First-principles data

We ran SCAN on Ni2AuSn [I4/mmm] (remark: doubtful: it includes the strain energy of another functional's geometry) and found that its formation enthalpy is -0.07 eV/atom.
We ran PET-OMAD-S (machine-learned potential) on PbSe [P63/mmc] and found that its elastic tensor component C44 is 36.10 GPa, its Poisson's ratio νH in the Hill approximation is 0.304, its longitudinal sound speed in the polycrystalline material is 2.982 km s⁻¹, its isotropic aggregate VS is 1.583 km s⁻¹ and its ΘD (elastic) is 171.8 K. In the lab, PbSe (Fm-3m) shows a Poisson's ratio of 0.27 (polycrystal) and a transverse speed of sound of 1750 m/s (300 K, ultrasonic pulse-echo). In the lab, PbSe (NaCl type, Fm-3m) shows a longitudinal speed of sound of 3220 m/s. In the lab, PbSe (cubic, Fm-3m) shows a Debye temperature of 138 K (single crystal).
When NbWMo2Si8 [Pmmm] is calculated with DFT-r2SCAN, the calculated density is 7.016 g/cc, the average nearest-neighbour interatomic distance is 2.611 Å, the lattice constant a is 3.216 Å, the b lattice parameter is 6.450 Å, the c is 7.911 Å and the mean distance between the niobium site and the 10 closest atoms is 2.655 Å.
When RbCdP [P6_3/mmc] (in the KCdP lattice) is calculated with DFT-PBEsol, the calculated Eg is 0.47 eV.
When Ba2LaRuO6 [P-1] is calculated with DFT-r2SCAN (remark: not the ground state), the max. atomic spin moment ms is 1.820 μ_B. Experimentally, it has an ordered moment of 1.96 μB (powder, for Ru, neutron diffraction).
When AlBr2 [C2/m] (on the lattice of GaBr2) is calculated with PBEsol+D4 (remark: doubtful: it relaxed to a cell whose proportions differ from the given one's by over 8%), the lowest zone-center optical phonon frequency (negative if imaginary) is 26.07 cm^-1.
When MnHfCl6 [R-3] is calculated with DFT-r2SCAN, the net magnetization is 0.62 μB/atom.
We ran r2SCAN+SOC on LuScHfC2 [Imm2] and found that its calculated Eg is 0.00 eV.
We ran rev-vdW-DF2 on 3R-WS2 [R3m] and found that its lattice constant a is 3.174 Å, its c is 18.54 Å, its calculated density is 7.638 g/cc, its average nearest-neighbour interatomic distance is 2.417 Å, its minimum first-shell coordination distance d_min of W is 2.417 Å and its longest W bond length in the first coordination shell is 2.418 Å. As measured, it has a = 3.149, c = 18.434 Å (3R) and a density of 7.73 g/cm³ (3R).
We ran GW (G0W0 from r2SCAN) on ZrGe4SiN8 [R3m] and found that its calculated Eg is 2.62 eV.
We ran DFT-PBEsol on BeZnSi2Sb2P2 [C2] and found that its direction-averaged hole mass mh (harmonic mean) is 0.190 m0, its modulus of rigidity (Hill average) is 45.37 GPa, its Young's modulus (Voigt–Reuss–Hill average) is 112.9 GPa, its max. Γ phonon freq. (computed cell) is 509.3 cm^-1, its mixing enthalpy with respect to I-4 BeZnSi2P4 and I-4 BeZnSi2Sb4 is 74.51 meV atom⁻¹ and its Poisson's ratio νH in the Hill approximation is 0.245.
We ran DFT-r2SCAN on B2 CoGa and found that its λe-ph is 0.107 and its conduction-electron mean free path at 300 K is 36.49 nm.
When SnGeTe4 [P-42c] is calculated with HISS (remark: doubtful: it relaxed to a cell whose proportions differ from the given one's by over 8%), the calculated Eg is 0.79 eV.
When TiMoPd [P4/nmm] is calculated with DFT-PBEsol, the formation enthalpy is -0.43 eV/atom.
When InP [P4/nmm] is calculated with r2SCAN+D3(BJ) (remark: without LO-TO splitting), the highest phonon wavenumber at q = 0 (without LO–TO splitting) is 258 cm^-1. In experiments on InP (zinc blende, F-43m), the highest zone-centre phonon is 305 cm⁻¹ (single crystal, 300 K, Raman scattering).
When Sc2Hf2O5Se2 [I4/mmm] is calculated with DD-RSH-CAM, the calculated minimum direct energy gap is 2.809 eV.
We ran DFT-r2SCAN on W3Rh5 [Amm2] (1.5 GPa) and found that its mean density of states in a window of roughly ±0.2 eV centred on EF is 0.764 states/eV per atom.
We ran DFT-PBEsol on Sr4PbS5 [I4/mmm] and found that its volume per atom is 26.4 Å³/atom.
When Pb2Cd2S3Se [R-3m] is calculated with AK13, the calculated minimum direct energy gap is 1.990 eV.
We ran r2SCAN+SOC on Cu5In [P-6m2] and found that its formation enthalpy is 0.22 eV/atom.
When La3Y3Bi3Te2Se [Cm] (4 GPa) is calculated with DFT-PBEsol, the volume per atom is 28.9 Å³/atom.
When HfTiP [P-62m] is calculated with revTPSS, the formation enthalpy is -1.19 eV/atom.
When SrMgZn2F8 [Cmmm] (+2.4% biaxial strain in the (001) plane) is calculated with r2SCAN+D4, the volume per atom is 13.3 Å³/atom.
When CaMgC3 [Pmn2_1] is calculated with DFT-HSE06, the calculated Eg is 1.95 eV.
We ran HISS on Ta2WGe6 [C222] and found that its volume per atom is 15.4 Å³/atom.
We ran GW (G0W0 from r2SCAN) on ZnSnO3 [Amm2] and found that its calculated minimum direct energy gap is 2.483 eV. In experiments on ZnSnO3 (R-3), the band gap is 3.7 eV (powder, optical absorption).
When KAgSe [P4/nmm] ([001]–[110] shear strain: +3.6%) is calculated with DFT-PBEsol, the lowest zone-center optical phonon frequency (negative if imaginary) is 43.24 cm^-1.
We ran TASK on MgAu2GeO4 [I-4] and found that its calculated Eg is 0.00 eV.
When YGaF6 [Fm-3m] is calculated with HSE06+BSE, the EB of the lowest-lying direct exciton is 2.194 eV, the lowest dipole-allowed exciton energy is 7.373 eV and the n at 589 nm including e–h interaction is 1.487.
When Pd3Au [I4/mmm] (under biaxial strain of -0.75% in the (100) plane) is calculated with PET-OMat-S (machine-learned potential), the strain energy is 0.492 meV atom⁻¹ and the mean in-plane normal stress in the tension-positive convention is -0.671 GPa.
We ran r2SCAN+D3(BJ)-ATM on Cu2HgSnTe4 [I-42m] (under biaxial strain of +0.75% in the (001) plane) and found that its strain energy is 0.564 meV atom⁻¹ and its mean in-plane normal stress in the tension-positive convention is 0.406 GPa.
When Ti2TaAl3 [Cmmm] is calculated with DFT-r2SCAN, the room-temperature resistivity is 18.2 μΩ-cm.